AlTi3C in R-3m, no. 166, N at the C position (NC), substituted fraction x = 1/7 by r²SCAN => lattice parameter along the a axis 5.881 Å, lattice constant c 7.203 Å, avg. dopant–NN distance (6 neighbors) 2.065 Å, ΔV/V (per-atom volumes) -0.588 %
Cu2O in Pn-3m, no. 224, F at the O position (FO), substituted fraction x = 1/8 by GGA-PBEsol => lattice parameter along the a axis 4.291 Å, avg. dopant–NN distance (4 neighbors) 1.999 Å
SnCdLi in P6_3/mmc, no. 194, Zn at the Sn position (ZnSn), x_Zn = 16.7% by GGA-PBEsol => lattice parameter along the a axis 4.787 Å, lattice constant c 6.400 Å, avg. dopant–NN distance (3 neighbors) 2.620 Å, ΔV/V (per-atom volumes) -2.932 %
Ga2O3 in Ia-3, no. 206 by r²SCAN => lattice parameter along the a axis 9.264 Å; vs observed: Ga2O3 (Ia-3): a = 9.255 Å (film, X-ray diffraction)